monoclinic Na$_2$ZnPtO$_4$ (#10) by DFT-HSE06 → calculated E$_g$ 2.6 eV
monoclinic ordered In$_{0.125}$Al$_{0.875}$N (#8) by DFT-HSE06 → calculated E$_g$ 4.6 eV
Mg2GaSbN4 (Pmn21) by an optimally tuned hybrid with spin-orbit coupling → calculated E$_g$ 3.0 eV
gamma-calcium sulfate (#180) by r²SCAN+rVV10 → calculated E$_g$ 6.4 eV
tetragonal BaSr$_4$Ti$_5$O$_{15}$ (#123) by DFT-HSE06 → calculated E$_g$ 3.3 eV [measured: Ba0.2Sr0.8TiO3 (alloy, Pm-3m): smallest direct gap = 3.63 eV (film, optical transmission)]
orthorhombic Ca$_3$Bi$_2$O$_7$ (#36) by DFT-r2SCAN → calculated E$_g$ 0.0 eV
tetragonal CuIn$_5$Se$_4$S$_4$ (#111) by DFT-HSE06 → calculated E$_g$ 1.4 eV [measured: CuIn5Se4S4 (phase not stated): band gap = 1.3 eV (film, spray pyrolysis)]
monoclinic Mg$_4$VO$_5$ (#12) by DFT-HSE06 → calculated E$_g$ 3.4 eV
orthorhombic MgGeN2 (Pna21) by TASK → calculated E$_g$ 4.2 eV [measured: MgGeN2 (Pna21): band gap = 4.28 eV (film, optical transmittance)]
orthorhombic KLi$_2$P (#59) by DFT-HSE06 → calculated E$_g$ 1.7 eV
tetragonal CuInCl$_4$ (#112) by DD-r²SCANH with spin-orbit coupling → calculated E$_g$ 4.1 eV
stannite-type copper zinc germanium sulfide by DFT-HSE06 → calculated E$_g$ 1.7 eV [measured: band gap = 2.25 eV (stannite, 300 K, direct)]
orthorhombic SrSnO3 (Pnma) by DD-r²SCANH with spin-orbit coupling → calculated E$_g$ 4.7 eV [measured: band gap = 4.27 eV (orthorhombic perovskite, indirect)]
tetragonal Cu$_2$InAlS$_4$ (#82) by TASK → calculated E$_g$ 1.8 eV
rhombohedral K$_2$VTe$_3$O$_{12}$ (#166) by DFT-r2SCAN → calculated E$_g$ 0.6 eV
monoclinic Ga$_5$As$_3$Te$_3$ (#7) by DFT-HSE06 → calculated E$_g$ 0.4 eV